Calculated properties

CuPSe2 [C2/c] by r²SCAN+rVV10 => volume 22 Å³/atom
Sc4Bi2O [I4/mmm, tetragonal] by r²SCAN+rVV10 => volume 21 Å³/atom
BaCuB2O5 [C2, monoclinic] by r2SCAN => volume 13 Å³/atom; vs experimental value: volume = 13.04 Å³/atom (diffraction)
Ac2ScN3 [C2/c, monoclinic] by r2SCAN => volume 19 Å³/atom
Mo2RuB2 [P4/mbm, tetragonal] by LDA => volume 11 Å³/atom
Gd16VSi7O40 [P1, triclinic] by r2SCAN => volume 13 Å³/atom
Y2Mn2O7 [Fd-3m, cubic] by r2SCAN => volume 11 Å³/atom; vs experimental value: volume = 11.03 Å³/atom (diffraction)
La2LuThN4 [P2/m, monoclinic] by r2SCAN => volume 17 Å³/atom
CaHf2GeO7 [Cmcm] by r2SCAN => volume 11 Å³/atom
Na2SiB3 [R-3m, rhombohedral] by r²SCAN+rVV10 => volume 15 Å³/atom
Ba24Bi15O60(NO4) [R3m, rhombohedral] by r2SCAN => volume 18 Å³/atom
SbCNS3F6 [P-1, triclinic] by r²SCAN+rVV10 => volume 16 Å³/atom; vs experimental value: volume = 16.53 Å³/atom (173 K, diffraction)
SrSnSe2 [C2/m] by r²SCAN+rVV10 => volume 29 Å³/atom
CrNb2AsTe3 [P21/m, monoclinic] by r2SCAN => volume 25 Å³/atom
YbCo2Si2 [I4/mmm] by r2SCAN => volume 14 Å³/atom
Cr4GeS8 [I-4m2] by r2SCAN => volume 18 Å³/atom
Ca2SiB2O7 [P-421m] by r2SCAN => volume 10 Å³/atom; vs experimental value: volume = 10.19 Å³/atom (diffraction)
LaTh3C4 [Pm-3m, cubic] by r²SCAN+rVV10 => volume 19 Å³/atom
CsSc2Zr14Ga4Si10Sb2 [Cmmm] by r2SCAN => volume 20 Å³/atom
Mg2InSbO6 [R3, rhombohedral] by r²SCAN+rVV10 => volume 11 Å³/atom
Mg7Zn8AlOF31 [Cmm2] by r²SCAN+rVV10 => volume 11 Å³/atom
Sr5Pt2CuAgSb4Cl2 [P3m1, trigonal] by r²SCAN+rVV10 => volume 28 Å³/atom
TiFeB6 [Pmn21] by r2SCAN => volume 8 Å³/atom
Sr3Mg2As2Se2 [R-3m] by r²SCAN+rVV10 => volume 27 Å³/atom
In4S3 [Pnnm, orthorhombic] by r2SCAN => volume 26 Å³/atom
TaMoC [P4/nmm] by revTPSS => volume 13 Å³/atom
Zr7Nb2N9 [Fm-3m, cubic], NSP calculation by r2SCAN => volume 12 Å³/atom
Th3As5S [Pmmn, orthorhombic] by r2SCAN => volume 24 Å³/atom
Zn2PdO4 [P4122] by r2SCAN => volume 11 Å³/atom
SrLaInSeS3 [Pmc21] by r²SCAN+rVV10 => volume 26 Å³/atom
Na14Cd3Sb4O20 [P-1, triclinic] by r2SCAN => volume 12 Å³/atom
MgHfZr4N6 [Cmmm, orthorhombic] by r2SCAN => volume 12 Å³/atom